Computed values

| Crystal | Symmetry | measured | Functional | Remark | Cell volume per atom [Å3/atom] |
|---|---|---|---|---|---|
| CsTlCdTiO4 | I-4 | - | MACE-MPA-0 (machine-learned potential) | - | 20.2 |
| Co2P2O7 (cobalt pyrophosphate) | P21/c | volume 10.99 Å³/atom (173 K, diffraction) | DFT-HSE06 | not the ground state | 10.9 |
| ScCo2Sn | P4/mmm | ScCo2Sn (Fm-3m): volume 14.81 Å³/atom (diffraction) | DFT-HSE06 | - | 15.4 |
| ordered Sn0.5Ge0.5Se2 | P-42c | - | DFT-HSE06 | - | 29.9 |